Calculated properties

At the Meep, on r2SCAN level, tetragonal Ba<sub>2</sub>LaPt in P4/nmm, no. 129 (gap: HSE06, wavelength: 248, period: 100, width: 30, height: 150) shows a wire-grid polarizer extinction ratio at 248 nm of 12.3 dB and a wire-grid polarizer transmittance at 248 nm of 37 %.
At the r2SCAN with independent particles and r2SCANh's gap level, hexagonal RbPbIO<sub>6</sub> in P6<sub>3</sub>22, no. 182 (gap: own, wavelength: 589, thickness: 500) shows a spread in the absorption edge across light polarizations of 0.01 eV, an optical absorption coefficient α at 589 nm of 0.00 per μm, a maximum theoretical power conversion efficiency (PCE) of a solar absorber layer 500 nm thick of 1.0 %, an ε<sub>∞</sub> (IPA) of 3.28 and an Abbe value of 20.9.
At the vdW-DF-cx level, tetragonal BaMg<sub>6</sub>Zn<sub>2</sub> in P4/mmm, no. 123 shows a volume of 24 Å³ per atom.
According to HSE06+D3, orthorhombic antimony(III) selenide in Pnma, no. 62 has a volume of 26 Å³ per atom. As measured, it has a volume of 27.09 Å³/atom (diffraction).
At the DD-r2SCANH with spin-orbit coupling level, rhombohedral Sc<sub>6</sub>MoO<sub>12</sub> in R-3, no. 148 shows a theoretical band gap of 4.3 eV.
According to r2SCANh, tetragonal ordered Cd<sub>0.5</sub>Zn<sub>0.5</sub>GeP<sub>2</sub> in I-4, no. 82 has a high-frequency dielectric constant ε<sub>∞</sub> of 9.94, a min. optical phonon freq. (Γ point) of 81 cm-1 and a maximum phonon frequency ω<sub>max</sub> at Γ (with NAC) of 408 cm-1.
At the r2SCAN+rVV10 level, hexagonal caesium auride oxide in P6<sub>3</sub>/mmc, no. 194 shows a modulus of elasticity in shear of 5 GPa and an elastic modulus of 13 GPa.
At the r²SCAN level, monoclinic TiNb<sub>4</sub>Se<sub>2</sub>S<sub>2</sub> in C2/m, no. 12 shows a volume of 18 Å³ per atom.
At the r²SCAN level, tetragonal FeAl<sub>5</sub> in I4/mcm, no. 140 shows a hyperbolic window width ΔE of 0.00 eV, a chroma in the L*a*b* color space of 3, a CIE 1976 lightness (L*) of 79, an a* value of -1, a yellowness (b*) of -3 and a lowest plasma energy ħω_p over all polarisations of 2.43 eV.
According to r²SCAN, Sc3Rh4Cu in R-3m has a modulus of elasticity in shear of 53 GPa and an elastic modulus of 142 GPa.
At the r²SCAN level, monoclinic Ce<sub>5</sub>Ti<sub>2</sub>O<sub>12</sub> in C2/m, no. 12 shows a calculated density of 6.03 g/cc, an E<sub>hull</sub> (compound itself excluded from the hull) of -6 meV atom⁻¹, an E<sub>coh</sub> per atom of 7.00 eV/atom and a density of states at the Fermi level of 0.93 per eV per atom.
At the r²SCAN level, the (0001) surface of MgZnTi2O6 in R3 shows a surface energy σ of 1.0 J m⁻².
At the r²SCAN level, trigonal Mn<sub>2</sub>Ga<sub>3</sub> in P-3m1, no. 164 shows a calculated density of 6.61 g/cc, an E<sub>hull</sub> (compound itself excluded from the hull) of 53 meV atom⁻¹, an E<sub>coh</sub> per atom of 3.14 eV/atom and a density of states at the Fermi level of 0.33 per eV per atom.
According to r²SCAN, GaCrO3 in R-3 has a largest atom-resolved magnetic moment of 2.39 μB, a μ<sub>0M</sub> of 0.00 T and a ferromagnetic stabilization energy relative to the lowest competing magnetic order of -49 meV per magnetic atom.
At the r2SCAN, with independent particles level, PdIn in Pm-3m shows a film extinction coefficient at 193 nm of 2.10, a n (film, λ = 193 nm) of 1.75 and an absorber thickness for OD = 3 at λ = 193 nm of 51 nm.
At the r²SCAN level, trigonal barium zinc oxide in P3<sub>1</sub>21, no. 152 shows a lattice thermal conductivity along the most conductive direction at 300 K (BTE, r2SCAN) of 3.16 W/m-K.
According to r²SCAN, tetragonal ScTiO in P4/nmm, no. 129 has a modulus of elasticity in shear of 76 GPa and an elastic modulus of 194 GPa.
At the HSE level, orthorhombic BiScO<sub>4</sub> in Cmmm, no. 65 shows a net magnetic moment μ of 0.0 Bohr magnetons per atom.
At the r²SCAN level, orthorhombic Sc<sub>11</sub>Mg<sub>9</sub>Rh<sub>4</sub> in Cmmm, no. 65 (remark: the magnetic order is undecided) shows a largest atom-resolved magnetic moment of 0.29 μB, a μ<sub>0M</sub> of 0.02 T, an abs(P(E<sub>F</sub>)) of 1 % and a ferromagnetic stabilization energy relative to the lowest competing magnetic order of 0.0 meV per magnetic atom.
According to phonons at Γ and the response to a field (r2SCAN), tetragonal ordered HgGe<sub>0.5</sub>Si<sub>0.5</sub>P<sub>2</sub> in I-4, no. 82 has a static permittivity entered in the AMSET transport calculation of 17.4 and an effective polar optical phonon energy of 22 meV.
According to r²SCAN, the (110) surface of Lu3Al5O12 in Ia-3d has a surface energy σ of 2.4 J m⁻².
At the r²SCAN level, monoclinic Zr<sub>2</sub>RhCu in P2<sub>1</sub>/m, no. 11 shows a modulus of elasticity in shear of 40 GPa and an elastic modulus of 109 GPa.
At the HSE level, monoclinic AlPSe<sub>2</sub>S<sub>2</sub> in C2, no. 5 shows a theoretical minimum vertical gap between the valence and conduction bands of 3.04 eV.
According to r2SCAN+rVV10, tetragonal TaW<sub>7</sub> in P4/mmm, no. 123 has a second-highest principal plasma energy divided by the highest of 1, a planar-surface α<sub>s</sub> of 38 %, a daylight transmittance at a film thickness of 10 nm of 19 %, a plasmonic FOM (−Re ε/Im ε) at 1064 nm of 0.22, a reflectance at 1064 nm of 65 % and a polarization-dependent reflectance difference (1064 nm) of 3 points.
At the r²SCAN level, orthorhombic Li<sub>3</sub>Ag in Pmmn, no. 59 shows a bulk modulus K of 26 GPa.
According to DD-r2SCANH with spin-orbit coupling, orthorhombic CaZn<sub>2</sub>O<sub>3</sub> in Cmc2<sub>1</sub>, no. 36 has a theoretical band gap of 4.6 eV.
According to Boltzmann equation in r2SCAN+U, Fe8O9 in P-1 has a mean relative phonon linewidth at 300 K (BTE, r2SCAN+U) of 3.72 %.
According to r2SCAN+rVV10, La2MgTiO6 in P21/c has an E<sub>f</sub> of -3.6 eV/atom.
At the r²SCAN level, BeAl2Te4 in I-4 shows a lattice thermal conductivity along the most conductive direction at 300 K (BTE, r2SCAN) of 9.93 W/m-K.
At the r2SCAN, quasi-harmonic to first order level, tetragonal CaScPd<sub>2</sub> in P4/mmm, no. 123 shows a r²SCAN orientation-averaged coefficient of linear thermal expansion at 300 K of 15.6 10⁻⁶/K, a r2SCAN average linear TEC in the range 300–1000 K of 16.1 10⁻⁶/K, an average Grüneisen parameter at 300 K (r2SCAN) of 1.772 and a r2SCAN thermal pressure coefficient at 300 K of 3.61 MPa/K.
At the G₀W₀@r2SCAN level, tetragonal Hf<sub>2</sub>Al in I4/mcm, no. 140 (start: r²SCAN) shows an excited-electron lifetime at 2 eV from one-shot GW of 4.9 fs, a hot-electron inelastic mean free path at 2 eV calculated with G0W0 of 1.8 nm, a quasihole lifetime at 2 eV from one-shot GW of 1.7 fs, a hole λ<sub>inel</sub> (2 eV, G₀W₀) of 0.8 nm and a hot-electron inelastic mean free path at 5 eV calculated with G0W0 of 0.5 nm.
According to HSE, GeS2 in Pa-3 has a theoretical band gap of 0.0 eV. In the lab, GeS2 (amorphous) shows an optical gap of 3.07 eV.